First-principles data

We ran PET-OMAD-S+D3(BJ) (machine-learned potential) on bcc SF6 (Im-3m, no. 229) (2 GPa) and found that its volume is 13 Å³ per atom. Experiment gives SF6 (C2/m) at ambient pressure a volume of 12.64 Å³/atom (diffraction).

We ran HSE06 on MgAl2GeO6 (R-3) and found that its volume is 10 Å³ per atom.

When Na4CdAs2 (R-3m, no. 166) is calculated with PBEsol, the volume is 28 Å³ per atom.

We ran HSE06 on Cu3Mo13 (Amm2, no. 38) and found that its volume is 15 Å³ per atom.

We ran rVV10 on C2H6Cl5TaSe (Cmc2_1, no. 36) and found that its volume is 17 Å³ per atom.

When CsMnNiCl6 (P312, no. 149) is calculated with PBEsol, the volume is 28 Å³ per atom.

When PbBi2S4 (R-3m) (-3% biaxial strain in the (0001) plane) is calculated with r2SCAN+rVV10, the volume is 25 Å³ per atom. Experimentally, unstrained PbBi2S4 (Pnma) has a volume of 25.03 Å³/atom (diffraction).

We ran rVV10 on C8H6I4 (P-1, no. 2) and found that its volume is 17 Å³ per atom.